[PBEsol] ScIn2GaO6 (R3, No. 146), (10-10) biaxial strain, ε = +3%: cell parameter along the c axis = 14.60 angstrom, mass per unit volume = 6.049 g/cc, average nearest-neighbor distance ⟨dNN⟩ = 2.053 angstrom, minimum first-shell coordination distance d_min of Ga = 1.969 angstrom, longest Ga–X distance (X = first-shell neighbor) = 2.149 angstrom, out-of-plane strain ε⊥ for the (10-10) orientation = -2.585 %
[PBEsol] perovskite SrTaNO2, (100) biaxial strain, ε = +4.5%: cell parameter along the c axis = 8.570 angstrom, mass per unit volume = 7.664 g/cc, average nearest-neighbor distance ⟨dNN⟩ = 2.176 angstrom, minimum first-shell coordination distance d_min of O = 2.019 angstrom, longest O–X distance (X = first-shell neighbor) = 2.047 angstrom, out-of-plane strain ε⊥ for the (100) orientation = -2.746 %; vs measured: unstrained SrTaNO2 (tetragonal perovskite, I4/mcm): a = 5.702, c = 8.054 Å
[r2SCAN] InAgTe2 (P-421m, No. 113), (100) biaxial strain, ε = +3%: cell parameter along the c axis = 4.506 angstrom, mass per unit volume = 6.662 g/cc, average nearest-neighbor distance ⟨dNN⟩ = 2.865 angstrom, minimum first-shell coordination distance d_min of In = 2.985 angstrom, longest In–X distance (X = first-shell neighbor) = 3.139 angstrom, out-of-plane strain ε⊥ for the (100) orientation = -3.410 %; vs measured: unstrained InAgTe2 (chalcopyrite, I-42d): density 6.05 g/cm³ (298 K)
[PBE] BiIn3O6 (R3, No. 146), uniaxially strained by +2% along [11-20]: cell parameter along the c axis = 14.90 angstrom, mass per unit volume = 7.590 g/cc, average nearest-neighbor distance ⟨dNN⟩ = 2.190 angstrom, minimum first-shell coordination distance d_min of In = 2.145 angstrom, longest In–X distance (X = first-shell neighbor) = 2.337 angstrom, ⟨ε⊥⟩ = -0.716 %
[PBEsol] PZT 50/50 (Pb2ZrTiO6) (I4mm, No. 107), (100) biaxial strain, ε = +1%: cell parameter along the c axis = 8.380 angstrom, mass per unit volume = 7.985 g/cc, average nearest-neighbor distance ⟨dNN⟩ = 2.050 angstrom, minimum first-shell coordination distance d_min of Ti = 1.820 angstrom, longest Ti–X distance (X = first-shell neighbor) = 2.230 angstrom, out-of-plane strain ε⊥ for the (100) orientation = -0.701 %
[r2SCAN] TaNbC (P3m1), +3% biaxial strain in the (10-10) plane: cell parameter along the c axis = 15.34 angstrom, mass per unit volume = 10.92 g/cc, average nearest-neighbor distance ⟨dNN⟩ = 2.173 angstrom, minimum first-shell coordination distance d_min of Nb = 2.184 angstrom, longest Nb–X distance (X = first-shell neighbor) = 2.245 angstrom, out-of-plane strain ε⊥ for the (10-10) orientation = -2.193 %
[PBEsol] Al2Cu (I4/mmm, No. 139), uniaxially strained by +2% along [100]: cell parameter along the c axis = 11.17 angstrom, mass per unit volume = 4.514 g/cc, average nearest-neighbor distance ⟨dNN⟩ = 2.609 angstrom, minimum first-shell coordination distance d_min of Al = 2.609 angstrom, longest Al–X distance (X = first-shell neighbor) = 2.920 angstrom, ⟨ε⊥⟩ = -0.531 %; vs measured: unstrained Al2Cu (θ', I4/mmm): a = 4.04, c = 5.8 Å (metastable precipitate in Al matrix); unstrained Al2Cu (θ, I4/mcm): density 4.27 g/cm³
[PBE] copper indium oxide (CuInO2) (R3m, No. 160), at 1.5 GPa (remark: doubtful): cell parameter along the c axis = 16.07 angstrom
[PBE] WMoO6 (P4mm, No. 99), (001) biaxial strain, ε = -0.75% (remark: doubtful): cell parameter along the c axis = 4.110 angstrom, minimum first-shell coordination distance d_min of O = 1.711 angstrom, out-of-plane strain ε⊥ for the (001) orientation = 1.074 %
[PBE] LaYAl2O6 (R32, No. 155), (10-10) biaxial strain, ε = +1.5%: cell parameter along the c axis = 13.20 angstrom, mass per unit volume = 5.691 g/cc
[PBEsol] Ni3SeO6 (R3, No. 146), (10-10) biaxial strain, ε = -0.5% (remark: not the ground state): cell parameter along the c axis = 13.35 angstrom, mass per unit volume = 6.120 g/cc, average nearest-neighbor distance ⟨dNN⟩ = 1.904 angstrom, minimum first-shell coordination distance d_min of Se = 1.840 angstrom, longest Se–X distance (X = first-shell neighbor) = 1.929 angstrom, out-of-plane strain ε⊥ for the (10-10) orientation = 0.438 %
[PBEsol] Pb2FeNbO6 (P4/mmm, No. 123), (100) biaxial strain, ε = -1.5%: cell parameter along the c axis = 7.788 angstrom, mass per unit volume = 9.030 g/cc, average nearest-neighbor distance ⟨dNN⟩ = 2.082 angstrom, minimum first-shell coordination distance d_min of O = 1.934 angstrom, longest O–X distance (X = first-shell neighbor) = 1.998 angstrom, out-of-plane strain ε⊥ for the (100) orientation = 1.078 %; vs measured: unstrained PbNb0.5Fe0.5O3 (alloy, rhombohedral perovskite, R3m): density 8.47 g/cm³ (ceramic, 298 K, X-ray density, X-ray diffraction)
[r2SCAN] InGa2Sb3 (I-4m2, No. 119), (100) biaxial strain, ε = +1.2%: cell parameter along the c axis = 19.03 angstrom, mass per unit volume = 5.450 g/cc, average nearest-neighbor distance ⟨dNN⟩ = 2.709 angstrom, minimum first-shell coordination distance d_min of Ga = 2.682 angstrom, longest Ga–X distance (X = first-shell neighbor) = 2.703 angstrom, out-of-plane strain ε⊥ for the (100) orientation = -0.623 %
[PBE] ferroelectric LN (R3c, No. 161), uniaxially strained by -1.5% along [11-20]: cell parameter along the c axis = 14.06 angstrom, mass per unit volume = 4.540 g/cc, average nearest-neighbor distance ⟨dNN⟩ = 1.914 angstrom, minimum first-shell coordination distance d_min of Li = 2.049 angstrom, longest Li–X distance (X = first-shell neighbor) = 2.282 angstrom, ⟨ε⊥⟩ = 0.374 %; vs measured: unstrained LiNbO3 (R3c): a = 5.152, c = 13.834 Å (powder XRD); unstrained LiNbO3 (trigonal 3m, R3c): density 4.64 g/cm³ (single crystal)
[PBEsol] GaAl7P8 (R3m), +1% biaxial strain in the (11-20) plane: cell parameter along the c axis = 76.50 angstrom, mass per unit volume = 2.538 g/cc, average nearest-neighbor distance ⟨dNN⟩ = 2.373 angstrom, minimum first-shell coordination distance d_min of Al = 2.372 angstrom, longest Al–X distance (X = first-shell neighbor) = 2.387 angstrom, out-of-plane strain ε⊥ for the (11-20) orientation = -0.618 %
[r²SCAN+D3(BJ)] InGaSSe (R3m), +1.5% uniaxial strain along [11-20] (remark: doubtful): cell parameter along the c axis = 24.20 angstrom
[PBEsol] CsPbCl2Br perovskite (P4/mmm, No. 123), uniaxially strained by -1% along [100]: cell parameter along the c axis = 5.909 angstrom, mass per unit volume = 4.410 g/cc, average nearest-neighbor distance ⟨dNN⟩ = 3.057 angstrom, minimum first-shell coordination distance d_min of Br = 2.954 angstrom, longest Br–X distance (X = first-shell neighbor) = 2.954 angstrom, ⟨ε⊥⟩ = 0.125 %
[r2SCAN] Pb2Sn2TeSSe2 (P4/mmm, No. 123), (100) biaxial strain, ε = +0.75%: cell parameter along the c axis = 37.14 angstrom, mass per unit volume = 6.835 g/cc, average nearest-neighbor distance ⟨dNN⟩ = 3.005 angstrom, minimum first-shell coordination distance d_min of Pb = 2.885 angstrom, longest Pb–X distance (X = first-shell neighbor) = 3.283 angstrom, out-of-plane strain ε⊥ for the (100) orientation = -0.510 %
[PBE] SmZnSi (P4/nmm, No. 129), uniaxially strained by -4.5% along [100]: cell parameter along the c axis = 7.220 angstrom, mass per unit volume = 6.574 g/cc, average nearest-neighbor distance ⟨dNN⟩ = 2.718 angstrom, minimum first-shell coordination distance d_min of Si = 2.554 angstrom, longest Si–X distance (X = first-shell neighbor) = 2.632 angstrom, ⟨ε⊥⟩ = 1.130 %
[r2SCAN] Ba4PdO6 (R-3c, No. 167), (10-10) biaxial strain, ε = +0.8%: cell parameter along the c axis = 12.81 angstrom, mass per unit volume = 6.452 g/cc, average nearest-neighbor distance ⟨dNN⟩ = 2.314 angstrom, minimum first-shell coordination distance d_min of Ba = 2.623 angstrom, longest Ba–X distance (X = first-shell neighbor) = 2.924 angstrom, out-of-plane strain ε⊥ for the (10-10) orientation = -0.660 %
[PBE] AlInGa2Sb4 (Pm) (remark: doubtful: the k-mesh, or the interpolation on it, may be too coarse): cell parameter along the c axis = 8.966 angstrom, mass per unit volume = 5.042 g/cc, average nearest-neighbor distance ⟨dNN⟩ = 2.714 angstrom, minimum first-shell coordination distance d_min of In = 2.834 angstrom, longest In–X distance (X = first-shell neighbor) = 2.853 angstrom
[PBEsol] Ti3Ta2Al11 (P4mm, No. 99), uniaxially strained by +1.2% along [100]: cell parameter along the c axis = 16.50 angstrom, mass per unit volume = 5.302 g/cc, average nearest-neighbor distance ⟨dNN⟩ = 2.760 angstrom, minimum first-shell coordination distance d_min of Al = 2.760 angstrom, longest Al–X distance (X = first-shell neighbor) = 2.908 angstrom, ⟨ε⊥⟩ = -0.337 %
[PBEsol] Ge3Si7 (R3m), -0.8% biaxial strain in the (010) plane: cell parameter along the c axis = 47.31 angstrom, mass per unit volume = 3.331 g/cc, average nearest-neighbor distance ⟨dNN⟩ = 2.360 angstrom, minimum first-shell coordination distance d_min of Si = 2.338 angstrom, longest Si–X distance (X = first-shell neighbor) = 2.397 angstrom, out-of-plane strain ε⊥ for the (010) orientation = 0.428 %
[PBEsol] Ge5Si9 (R3m, No. 160), (10-10) biaxial strain, ε = +0.5%: cell parameter along the c axis = 67.09 angstrom, mass per unit volume = 3.466 g/cc, average nearest-neighbor distance ⟨dNN⟩ = 2.378 angstrom, minimum first-shell coordination distance d_min of Ge = 2.392 angstrom, longest Ge–X distance (X = first-shell neighbor) = 2.458 angstrom, out-of-plane strain ε⊥ for the (10-10) orientation = -0.249 %
[LDA] NaO4I (I41/a, No. 88), uniaxially strained by +1.2% along [110]: cell parameter along the c axis = 11.32 angstrom, mass per unit volume = 4.597 g/cc, average nearest-neighbor distance ⟨dNN⟩ = 1.888 angstrom, minimum first-shell coordination distance d_min of I = 1.782 angstrom, longest I–X distance (X = first-shell neighbor) = 1.784 angstrom, ⟨ε⊥⟩ = -0.328 %; vs measured: unstrained NaO4I (scheelite type, I41/a): a = 5.32, c = 11.93 Å; unstrained NaO4I (tetragonal, I41/a): density 4.12 g/cm³ (single crystal)
[PBEsol] HfZr2TaO8 (P-4m2, No. 115), (100) biaxial strain, ε = -1%: cell parameter along the c axis = 10.10 angstrom, mass per unit volume = 8.679 g/cc, average nearest-neighbor distance ⟨dNN⟩ = 2.067 angstrom, minimum first-shell coordination distance d_min of Zr = 2.069 angstrom, longest Zr–X distance (X = first-shell neighbor) = 2.341 angstrom, out-of-plane strain ε⊥ for the (100) orientation = 0.786 %
[PBEsol] SnRuAs2 (R3m), at 0.5 GPa (remark: doubtful): cell parameter along the c axis = 20.11 angstrom
[PBE] Cd2InGaO5 (P63/mmc, No. 194), (10-10) biaxial strain, ε = +1.6%: cell parameter along the c axis = 24.64 angstrom, mass per unit volume = 6.305 g/cc, average nearest-neighbor distance ⟨dNN⟩ = 2.112 angstrom, minimum first-shell coordination distance d_min of O = 1.980 angstrom, longest O–X distance (X = first-shell neighbor) = 2.287 angstrom, out-of-plane strain ε⊥ for the (10-10) orientation = -1.943 %
[PBE] MoWN2 (P3m1, No. 156), (10-10) biaxial strain, ε = -1%: cell parameter along the c axis = 22.72 angstrom, mass per unit volume = 12.77 g/cc, average nearest-neighbor distance ⟨dNN⟩ = 2.167 angstrom, minimum first-shell coordination distance d_min of N = 2.160 angstrom, longest N–X distance (X = first-shell neighbor) = 2.192 angstrom, out-of-plane strain ε⊥ for the (10-10) orientation = 0.739 %
[LDA] ditantalum silicide (Ta2Si) (I4/mcm, No. 140), (100) biaxial strain, ε = +1%: cell parameter along the c axis = 5.059 angstrom, mass per unit volume = 13.79 g/cc, average nearest-neighbor distance ⟨dNN⟩ = 2.581 angstrom, minimum first-shell coordination distance d_min of Si = 2.529 angstrom, longest Si–X distance (X = first-shell neighbor) = 2.610 angstrom, out-of-plane strain ε⊥ for the (100) orientation = -0.971 %; vs measured: unstrained Ta2Si (Al2Cu type, tetragonal, I4/mcm): a = 6.157, c = 5.039 Å; unstrained Ta2Si (I4/mcm): density 13.54 g/cm³ (X-ray)
[PBEsol] hcp copper, (10-10) biaxial strain, ε = +2.25%: cell parameter along the c axis = 4.214 angstrom, mass per unit volume = 9.080 g/cc, average nearest-neighbor distance ⟨dNN⟩ = 2.497 angstrom, minimum first-shell coordination distance d_min of Cu = 2.497 angstrom, longest Cu–X distance (X = first-shell neighbor) = 2.580 angstrom, out-of-plane strain ε⊥ for the (10-10) orientation = -2.179 %; vs measured: unstrained Cu (phase not stated): density 9 g/cm³ (20 K)
[PBEsol] Cu12AlZnBi2 (P-6m2, No. 187), uniaxially strained by -1.6% along [11-20]: cell parameter along the c axis = 8.427 angstrom, mass per unit volume = 9.688 g/cc, average nearest-neighbor distance ⟨dNN⟩ = 2.552 angstrom, minimum first-shell coordination distance d_min of Al = 2.622 angstrom, longest Al–X distance (X = first-shell neighbor) = 2.764 angstrom, ⟨ε⊥⟩ = 0.615 %